| Formula | Space group | Case | Theory | Remark | Calculated direct band gap [eV] | lab value |
|---|---|---|---|---|---|---|
| zinc-blende CdTe | F-43m | +1% uniaxial strain along [111] | HSE06 | - | 1.366 | unstrained CdTe (cubic, F-43m): band gap 1.45 eV |
| Ge6SSe2Te3 | C2 | +1% biaxial strain in the (001) plane, other dimensions held | HSE06@PBE | doubtful: the step to a band edge, which was taken from another method's bands, may not hold here | 0.641 | - |
| ordered Ba0.5Ca0.5ReH9 | P-3m1 | uniaxially strained by +1.2% along [0001] | PBE | - | 3.558 | - |
| Rh2O3(II)-type In2O3 | - | - | PBE | - | 0.785 | In2O3 (Ia-3): band gap 2.6 eV |
| BGaNP | P3m1 | at a pressure of 15 GPa | PBE0@PBE | - | 2.283 | - |
| antifluorite Li2O | - | (001) in-plane biaxial strain of +3.6% | r²SCAN+D3(BJ) | - | 5.578 | - |
| Al2N7Sc5 | I-4m2 | - | PBEsol | - | 2.053 | - |
| O5WZr | Pmm2 | - | WC | - | 1.688 | - |
| tetragonal GeO2 | - | uniaxially strained by -3.6% along [001] | PBE0@PBE | - | 4.606 | unstrained GeO2 (rutile, P42/mnm): band gap 4.68 eV (10 K, optical absorption) |
| AlGa5N6 | R3 | uniaxially strained by +1% along [0001] | PBEsol | - | 2.177 | - |
| AuClILi | Pmm2 | - | GW (G0W0@PBE) | - | 2.425 | - |
| Cd6Se5Te | R3 | - | LDA | - | 0.431 | - |
| HfS2Se2Sn | - | sheet | HSE06 | doubtful: the step to a band edge, which was taken from another method's bands, may not hold here | 0.973 | - |
| LaO4Ta | P2/c | - | PBE | - | 4.132 | - |
| wurtzite InN | P63mc | +1% biaxial strain in the (0001) plane | PBE0 | - | 1.383 | unstrained InN (P63mc): band gap 0.7 eV (approximate) |
| ordered Ca0.5Sr0.5SnO3 | P4/mmm | - | PBE0@PBE | - | 4.931 | - |
| TiO2 | P3221 | - | HSE03 | - | 4.697 | TiO2 (anatase, I41/amd): smallest direct gap 3.98 eV (experiment quoted from earlier work) |
| ordered LiTa0.5Nb0.5O3 | R3 | uniaxially strained by +1.2% along [0001] | PBEsol | - | 3.528 | - |
| BiAlO3 | R3m | +1.5% biaxial strain in the (0001) plane | r2SCAN | - | 3.530 | - |
| ordered Cd0.5Zn0.5F2 | Cmmm | at a pressure of 3 GPa | HSE06@PBE | - | 5.345 | - |
| Bi2S6Ti | Fdd2 | (001) in-plane biaxial strain of -0.75% | LDA | - | 0.612 | - |
| ordered InP0.5As0.5 | P-4m2 | - | HSE06 | - | 0.963 | - |
| Sr2InTaO6 | P4/mmm | on the lattice of Sr2InVO6 | HSE06 | - | 3.659 | unstrained Sr2InTaO6 (P21/c): band gap 3.84 eV (powder, diffuse reflectance) |
| MgPbO2 | P4mm | - | HSE06@PBE | - | 2.663 | - |